According to PBEsol, InLu₃S₆ (R3) has a lowest optical phonon at the zone centre (negative if imaginary) of 65.00 cm⁻¹, a mean electronic relative permittivity of 7.327, a long-wavelength refractive index (mean over directions) of 2.707 and a birefringence (extraordinary less ordinary index) of -0.016.
According to PET-MAD-S 1.6 (machine-learned potential), Mo₃TiSi₂ (Fmm2) has a bulk modulus of 188 GPa.
According to PBEsol, ordered Mg₀.₄Zn₀.₆O (R3m) (remark: without LO-TO splitting) has a top optical phonon of 612 cm-1.
At the evGW0@r²SCAN level, Sr₃SSe₂ (P-3m1) shows a computed band gap of 3.97 eV.
According to AM05, Pt₂Si₃ (P6₃/mmc) has a volume of 15.7 Å³/atom.
According to optB88-vdW, Y3Zr (Pmm2) has a volume of 29.1 Å³/atom.
At the r2SCAN level, Cu2CdI4 (P-42m) shows an energy of formation of -0.55 eV/atom.
At the r²SCAN+SOC level, Hf2TiC3 (I4/mmm) shows a computed band gap of 0.00 eV.
As measured, Be3N2 (P63/mmc) has a density of 2.71 g/cm³ (β, hexagonal, theoretical (X-ray) density) and a = 2.841, c = 9.693 Å (diffraction). At the r2SCAN level, Be3N2 (P63/mmc) shows a density of 2.688 g/cm³, a mean distance to the nearest neighbour of 1.686 Å, a lattice constant a of 2.840 Å, a lattice constant c of 9.741 Å and a mean distance from the Be site to its first shell of neighbours of 1.738 Å.
According to HSE06, TlKS (P3m1) has a computed band gap of 2.24 eV.
According to r2SCAN, TiBaP₂S₈ (P-3) has an energy of formation of -0.98 eV/atom.
At the PBEsol level, CdZn2S2Se (C222) (remark: doubtful) shows a mean electronic relative permittivity of 8.679 and a long-wavelength refractive index (mean over directions) of 2.946.
At the optB88-vdW level, ordered WS₀.₅Te₀.₂₅Se₁.₂₅ (Cm) shows a volume of 21.4 Å³/atom.
At the LDA level, ordered SrSi₀.₅Ge₀.₅O₃ (P2₁) shows a hole mass (harmonic mean over directions) of 4.114 m_e.
According to r2SCAN, VZr₂S₂Se₄ (P3m1) has a net moment of 0.12 μB/atom.
At the r2SCAN level, ordered InP₀.₈Sb₀.₂ (I-4m2) shows a lowest optical phonon at the zone centre (negative if imaginary) of 39.45 cm⁻¹.